Simulation summary

TaCr2 [P63/mmc]
functional: r2SCAN+rVV10
volume: 14 Å³ per atom
measured: volume 14.11 Å³/atom (diffraction)

Zr2TiO6 [P4_2/mnm]
functional: r2SCAN+rVV10
net moment: 0.0 μB per atom

SrPt2As2 (30-2) surface [P2_1/c]
functional: DFT (r2SCAN)
surface energy: 0.7 J/m²

Hf3Fe8Ga [R3m]
functional: DFT (r2SCAN)
energy of formation: -0.2 eV per atom

half-Heusler TaRuSb (110) surface, slab: large
functional: the study of adsorption in HSE06+D4 (starting from r2SCAN+rVV10's structures)
adsorption energy of NH3 by HSE06+D4: -1.51 eV

NbNiSi [Pnma], (112) surface, no spin
functional: DFT (r2SCAN)
work function: 4.6 eV

Ge3Te4 [R-3m]
functional: the RPA on formation and cohesion (on r2SCAN's orbitals)
formation energy by the RPA: 0.03 eV per atom
cohesive energy by the RPA: 2.90 eV per atom

CsDySiS4 [P2_12_12_1]
functional: DFT (r2SCAN)
bulk modulus: 26 GPa

MnSn2Te4 [R-3m]
functional: r2SCAN+rVV10
energy of formation: -0.3 eV per atom

Sc2S3 [Fddd], Co on Sc's site
functional: r2SCAN, against HSE06's band edges
defect's donor level, below the conduction-band bottom: 1.91 eV
defect's acceptor level, above the valence-band top: 1.18 eV
defect's deepest level, from the nearer band edge: 0.82 eV

Ca3FeRhO6 [R-3c]
functional: DFT (r2SCAN)
shear modulus: 68 GPa
Young's modulus: 174 GPa

Rh3CuZn4 [I4/mmm], (100) surface
functional: DFT (r2SCAN)
remark: on (100), O next to Cu and Zn, H to Rh
barrier to splitting adsorbed H2O in r2SCAN: 0.70 eV
barrier to splitting gaseous H2O in r2SCAN: 0.32 eV
energy of H2O's fragments side by side in r2SCAN: -0.68 eV
transition-state energy for splitting H2O in r2SCAN: 0.323 eV

Zr3N4 [Pnma]
functional: DFT (r2SCAN)
electronic permittivity by r2SCAN: 9.64

Ba2U2O7 [Imma]
functional: DFT (r2SCAN)
remark: the magnetic order is undecided
net moment: 0.0 μB per atom

rhombohedral C60 polymer (C) [R-3m], V on C's site
functional: r2SCAN+rVV10, against HSE06's band edges
defect's donor level, below the conduction-band bottom: 1.25 eV
defect's deepest level, from the nearer band edge: 0.06 eV

HgCd2O3 [R-3m], V(Cd) (q = 0) center
functional: DFT (r2SCAN)
change of the net moment by a vacancy: 1.94 μB